WC gives the Sm-Ir-Al compound SmIrAl₆ (space group P4/mmm, #123) (remark: not the ground state) a density of states N(E) averaged over approximately EF ± 0.2 eV of 1.395 states/eV per atom, a DOS spin polarization near EF of 74.70 % and a highest spin magnetic moment among all atomic sites of 5.567 μB.
DFT (LDA) gives TiMo2AlC2 (space group P63/mmc) an atomic volume of 12 Å^3/atom.
hybrid DFT (HSE06) predicts that the Ir-Pt compound Ir₈Pt (space group I4/mmm, #139) (remark: without LO-TO splitting) has an ω_max(Γ) of 202 1/cm.
hybrid DFT (HSE06) gives rock-salt mercuric selenide (space group Fm3̄m, #225) an enthalpy of formation of -0.1 eV per atom. In experiments on HgSe (sphalerite, F-43m), the formation enthalpy is -58.6 kJ/mol.
r2SCAN+D3(BJ) predicts that C₆H₁₄Cl₄CoN₂ (space group P2₁/c, #14) has a highest spin magnetic moment among all atomic sites of 2.536 μB.
OFR2 predicts that MnPt3 (space group P4/mmm) (remark: not the ground state) has an enthalpy of formation of -0.2 eV per atom.
hybrid DFT (HSE06) gives the sodium indium hafnium fluoride NaInHfF₆ (space group P312, #149) an atomic volume of 19 Å^3/atom.
hybrid DFT (HSE06) predicts that the Mo-W-Al compound MoW₆Al (space group R3̄m, #166) has an atomic volume of 16 Å^3/atom.
DFT-PBEsol predicts that D019 Co₃W (biaxial ε∥ = +2.4%, (0001) plane) (remark: doubtful) has an energy relative to the unstrained structure of 23.71 meV atom⁻¹.
DFT (r2SCAN) gives the Fe-Pt-Pd compound FePt₃Pd₈ (space group P2/m, #10) a theoretical electronic band gap of 0.0 eV.
HSE06+D3 predicts that C7BrF4N (space group Pna21) (at 1 GPa) has a theoretical electronic band gap of 4.3 eV.
SG4 predicts that C₂H₃AgClN (space group P2₁/m, #11) (external pressure of 1.5 GPa) has an electron effective mass of 1.88 m_e.
rSCAN gives the barium silver chromium telluride BaAgCrTe₃ (space group P2₁/m, #11) (ferromagnetic) a magnetization M of 0.5 μB per atom.
rev-vdW-DF2 predicts that 3R-MoS2 (space group R3m) has an atomic volume of 18 Å^3/atom. In the lab, it shows a volume of 17.61 Å³/atom (diffraction).
DFT (r2SCAN) gives Hg5MgS3Se3 (space group P3m1) an enthalpy of formation of -0.4 eV per atom.
DFT-PBEsol gives the yttrium platinum germanide YPt₂Ge₂ (space group P4/nmm, #129) a density of states N(E) averaged over approximately EF ± 0.2 eV of 0.517 states/eV per atom.